Computed values

When a rock-salt indium phosphide(110) slab (9.8-Å-thick slab) is calculated with PBEsol, the WF is 4.66 eV. Experiment gives InP (F-43m) a work function of 4.65 eV ((110) face).

When a full-Heusler NbFe2Al(110) slab in No. 225 (10.5-Å-thick slab) is calculated with PBEsol (remark: doubtful), the WF is 4.57 eV.

When a nanosheet of CuSb4AlTe8 in No. 12 (2 monolayers) is calculated with rev-vdW-DF2, the WF is 4.56 eV.

We ran PBE+D3(BJ) on a nanosheet of HfNbS4 in No. 10 (2 monolayers) and found that its WF is 5.37 eV.

We ran PBEsol on an indium(0001) slab in No. 194 (8.1-Å-thick slab) and found that its WF is 3.98 eV. As measured, In (tetragonal, In type, I4/mmm) has a work function of 4.08 eV.

When a ditantalum boride(001) slab in No. 60 (8.4-Å-thick slab) is calculated with PBEsol, the WF is 3.84 eV.

We ran PBE on the (100) surface of Sc3In2N5 in C2/m (18.4 Å film) and found that its WF is 5.11 eV.

When a (001)-oriented film of PdAg2 (parent-cubic {110} orientation, thickness of about 9 Å, with replacement of the outermost silver by gold) is calculated with LDA, the WF is 5.48 eV.

When a Heusler TiFe2Sn(110) slab in No. 225 (8.4-Å-thick slab) is calculated with PBE (remark: doubtful), the WF is 4.34 eV.

We ran PBE on the (110) surface of NiZnSb in F-43m (10.3 Å film) and found that its WF is 4.33 eV.

We ran r2SCAN+SOC on a LiPt2Sn(10-10) slab in No. 194 (7.8-Å-thick slab) and found that its WF is 4.47 eV.

When a CuRu3(111) slab in No. 221 (4.3-Å-thick slab) is calculated with r2SCAN (remark: doubtful), the WF is 5.21 eV.

When a TiWSi4(110) slab in No. 22 (4.0-Å-thick slab) is calculated with PBEsol, the WF is 4.22 eV.

We ran vdW-DF on a TaWN2(100) slab in No. 44 (4.4-Å-thick slab) and found that its WF is 3.89 eV.

When a neutral In-site vacancy (4-fold site) in a sheet of In2GaSe4 (supercell of 28 atoms) is calculated with PW91 (remark: doubtful), the WF is 5.10 eV.

We ran PBE on a sheet of NbS2 and found that its WF is 6.03 eV.

When a CrB-type strontium monosilicide(001) slab (10.1-Å-thick slab) is calculated with PBEsol, the WF is 2.98 eV.

When a WMoN(110) slab in No. 10 (9.9-Å-thick slab) is calculated with PBE, the WF is 4.07 eV.

We ran LDA on a MnFe3(010) slab in No. 65 (3.9-Å-thick slab) (remark: doubtful) and found that its WF is 5.17 eV.

When the (001) surface of WGeSi in Cmcm (9.2 Å film) is calculated with PBE, the WF is 4.56 eV.

We ran PBEsol on a Ta dopant on a Mo site in a sheet of SnMoS4 (x_Ta = 25%) and found that its WF is 5.98 eV.

When the (001) surface of rock-salt VC in Fm-3m (22.6 Å film) is calculated with r2SCAN, the WF is 4.26 eV. Experiment gives VC (Fm-3m) a work function of 3.85 eV (298 K).

We ran rVV10 on the (001) surface of B20 CoSi in P213 (13.3 Å film) and found that its WF is 4.72 eV. As measured, CoSi (P213) has a work function of 4.87 eV (polycrystal).

We ran r2SCAN on a nickel monoaluminide(11-20) slab in No. 166 (8.2-Å-thick slab) and found that its WF is 4.33 eV. Experimentally, NiAl (CsCl structure (B2), Pm-3m) has a work function of 4.81 eV ((110) face, photoemission low-energy cutoff).